Calculated properties

RbCsZn2AsP (space group C2/m); PBEsol; V/N: 27.6 Å3/atom
Na2LiGaI4 (space group I4/mmm); SCAN; V/N: 32.6 Å3/atom
trigonal Ca2Au2AsP (space group P3m1, #156); PBEsol; lowest zone-center optical phonon frequency (negative if imaginary): 21.75 1/cm
monoclinic BeZnCdTe3 (space group Cc, #9); LDA; V/N: 26.8 Å3/atom
Ba3STe2 (space group I4/mmm); PET-OMat-S (machine-learned potential); Hill-averaged shear modulus GH: 18.19 GPa; polycrystalline Young's modulus (Hill): 45.52 GPa; c11: 52.37 GPa; c12: 27.35 GPa; c13: 10.57 GPa; c33: 72.44 GPa
trigonal Pt2SSe2Te (space group P3m1, #156); HSEsol; calculated energy band gap: 0.00 eV
triclinic CuC2N2S2 (space group P-1, #2); PBEsol+DMFT (remark: not the ground state); maximum long-time d-shell magnetic moment in the paramagnetic phase: 0.068 μB; highest instantaneous on-site magnetic moment of the d electrons: 0.445 μB; quasiparticle mass enhancement factor m*/mb: 1.027
monoclinic CaMg2Al2N4 (space group Cm, #8); HSEsol; calculated energy band gap: 3.36 eV
orthorhombic In2Al2PAs3 (space group Pmm2, #25); HSE06; a: 4.130 angstrom; cell parameter along the b axis: 8.238 angstrom; c-axis length: 5.839 angstrom; ρ: 4.508 g/cm³; mean nearest-neighbour distance: 2.474 angstrom; avg. distance from As to its 4 NNs: 2.546 angstrom
tetragonal B2GaAl2N5 (space group I-4m2, #119); HISS; calculated direct gap Eg,dir: 5.160 eV
tetragonal GeSi3 (space group P-4m2, #115); PBEsol; V/N: 20.6 Å3/atom
orthorhombic Co2FeSn3 (space group Cmmm, #65); SevenNet-0 (machine-learned potential) (remark: not the ground state); V/N: 17.4 Å3/atom
monoclinic AgPb2Br5 (space group C2/c, #15), under 0.5 GPa; PBEsol0+SOC; calculated direct gap Eg,dir: 3.078 eV
tetragonal RhPt2Zn (space group P4/mmm, #123); PET-MAD-S 1.6 (machine-learned potential); bulk modulus K: 213 GPa
tetragonal NaLaGeO4 (space group P4/nmm, #129); r2SCAN (remark: without LO-TO splitting); highest Γ-point phonon frequency: 855 1/cm
orthorhombic CoCuAl2 (space group Cmme, #67); r2SCAN (remark: doubtful); electron-phonon coupling constant λ: 0.113; electron mean free path at 300 K: 79.39 nm
monoclinic Sn2Si3 (space group C2/m, #12); PBEsol; V/N: 25.1 Å3/atom
tetragonal Sr4ZnAu (space group P4/mmm, #123); PBEsol; DOS near EF (about ±0.4 eV): 1.117 states/eV per atom
orthorhombic Cd2TiSe2S2 (space group Fmm2, #42); TASK; conduction-band effective mass: 0.70 m0
Rb4HClBr2 (space group P2/m), -1% uniaxial strain along [001]; HSE06; longest Cl bond length in the first coordination shell: 3.306 angstrom; average strain perpendicular to the loading direction: 0.302 %
tetragonal Ni5SbTe2 (space group I4/mmm, #139), under 8 GPa; LDA; V/N: 14.7 Å3/atom
rhombohedral Y6WO12 (space group R-3, #148), uniaxially strained by -1.2% along [0001]; PBEsol; V/N: 13.2 Å3/atom; vs lab value: unstrained Y6WO12 (R-3): volume = 13.45 Å³/atom (diffraction)
GeSiC2 (space group P-6m2), at 3 GPa; DD-RSH-CAM; calculated energy band gap: 1.98 eV
monoclinic Cs2Rb3KAt6 (space group Cm, #8); PBEsol; bulk modulus K: 10 GPa